Simulation summary

Compound	Symmetry	System	Theory	Result	experiment
As2O3	Pc	-	r2SCAN+D4	formation energy per atom -1.03 eV/atom	As2O3 (claudetite, P21/c): formation enthalpy -655.88 kJ/mol (298 K)
YCu2	Imma	-	DFT (r2SCAN)	formation energy per atom -0.24 eV/atom	-
NaLuSe2	R-3m	-	DFT (r2SCAN)	optical dielectric constant calculated with r2SCAN 5.43	-
Ce2RhPt4Si3	Ibam	-	DFT (r2SCAN)	volume 18.0 A^3/atom	-
Ba2TcO4	I4/mmm	-	DFT (r2SCAN)	calculated minimum vertical gap between the valence and conduction bands 1.80 eV	-
La2BiH3	C2/m	-	r2SCANh	calculated band gap E_g 1.15 eV	-
MnTh2S5	C2/c	-	r2SCAN+rVV10	average voltage vs. Li down to 0.05 V 0.65 V; Li storage capacity down to 0.05 V 395 mAh/g; volume change on Li uptake down to 0.05 V 75 %	-
AgCoF3	Imma	-	DFT (r2SCAN)	ρ 5.98 g/cm^3; decomposition energy (negative if stable) 11 meV/atom; cohesion energy 3.86 eV/atom	-
SrLaMnWO6	I-4	-	r2SCAN+U	ρ 7.09 g/cm^3; decomposition energy (negative if stable) 47 meV/atom	-
MnB2	P6/mmm	spin-unpolarized	DFT (r2SCAN)	bulk modulus B_0 291 GPa	MnB2 (P6/mmm): bulk modulus 169.9 GPa (powder, X-ray diffraction in a diamond anvil cell)
TiAs2O7	C2/c	-	hybrid DFT (HSE06)	calculated minimum vertical gap between the valence and conduction bands 4.81 eV	-
H2O	I41/amd	spin-unpolarized	r2SCAN+rVV10	ρ 1.64 g/cm^3; cohesion energy 3.57 eV/atom	H2O (hexagonal, P63/mmc): cohesive energy 3.3365 eV per atom (0 K); H2O (ice VIII, I41/amd): density 1.5 g/cm³ (110 K)
ScTi2CuB5	P-3m1	-	DFT (r2SCAN)	bulk modulus B_0 191 GPa	-
Zr2OsCu2Al	P-3m1	-	DFT (r2SCAN)	formation energy per atom -0.37 eV/atom	-
NiFeO2F	P-1	start: HSE06	spin-polarised G0W0@HSE06 (with PBE+U's spin-orbit coupling added)	QP band gap E_g (G0W0/HSE06, with SOC) 3.69 eV; exchange splitting of the conduction band minimum from G0W0 on top of HSE06 including spin-orbit coupling 1.93 eV; separation between the CBM and the lowest empty d state in spin-orbit-corrected one-shot GW starting from HSE06 0.00 eV	-
LaMnGa3	I-4m2	-	DFT (r2SCAN)	maximum local moment m_max 3.86 Bohr magnetons; volume magnetization μ_0M 0.46 T; modulus of the electron spin polarization P(E_F) 31 %; magnetic energy difference ΔE = E_other − E_FM (lowest-energy other order) 89.3 meV per magnetic atom	-